crystal  space group  case  functional  WF [eV]  measured
Mn5ZnN2(010) surface  Cmmm  -  r²SCAN  3.68  -
Nb12Mn3Sn(110) surface  Fm-3  -  r²SCAN  3.57  -
Y2Mn3Al  R-3m  (0001) surface  r²SCAN  3.12  -
Y2CrNiSi4(012) surface  Pmmn  -  r²SCAN  3.07  -
LaMn2SiC(112) surface  Cmcm  -  r²SCAN  3.56  -
MnCoSi2(001) surface  P2_1  -  r²SCAN  4.65  -
V3O7(11-1) surface  C2/c  -  r²SCAN  6.21  -
TcAs3(011) surface  Pnma  -  r²SCAN  5.05  -
ordered Ba0.25Sr0.75AgBi(30-1) surface  C2/m  -  r2SCAN+rVV10  3.29  -
InSn2As(101) surface  Pmmn  -  r2SCAN+rVV10  4.37  -
AuAs2P(110) surface  I-42d  -  r2SCAN+rVV10  5.18  -
FeAl(101) surface  P4/mmm  -  r²SCAN  4.67  -
C16TeS2(001) surface  P-1  -  r2SCAN+rVV10  4.29  -
ZrPd2Pt(110) surface  Cmcm  -  r²SCAN  4.91  -
FeNi2Ge2As(001) surface  Pnma  -  r²SCAN  4.74  -
MnCo8(211) surface  I4/mmm  -  r²SCAN  4.44  -
GdFeO3-type SrRuO3(001) surface  -  -  r²SCAN  4.33  SrRuO3 (perovskite, Pnma): work function 5.2 eV
Pa3C4(100) surface  I-43d  -  r²SCAN  2.51  -
ScPtZn2(211) surface  Fm-3m  -  r²SCAN  4.07  -
Sc2Mn3Si(001) surface  C2  -  r²SCAN  3.82  -
YThCrCoSi4(100) surface  Pmmn  -  r²SCAN  4.08  -
CaFe2Si2(104) surface  I4/mmm  -  r²SCAN  3.54  -
UTi(10-13) surface  P6/mmm  -  r²SCAN  3.66  -
Y2PdAs2(11-28) surface  P6_3/mmc  -  r²SCAN  3.59  -
Ni4B3  C2/c  (110) surface, no spin  r²SCAN  4.99  -
Ni2VGa  Fm-3m  (111) surface, no spin  r²SCAN  4.83  -
Ti3BO(100) surface  Pnma  -  r²SCAN  3.44  -
SmCoSi2(150) surface  Cmcm  NSP calculation  r²SCAN  3.92  -
Zr4O(131) surface  Cmce  -  r²SCAN  3.43  -
MnFeB  P63mc  (10-10) surface, no spin  PBEsol  4.92  -
NiTe2(0001) surface  R-3m  NSP calculation  r2SCAN+rVV10  4.62  NiTe2 (P-3m1): work function 4.5 eV (single crystal, (0001) face, 300 K, low-energy cutoff in two-photon photoemission)
CoGe(100) surface  P2_1/c  -  r²SCAN  4.98  -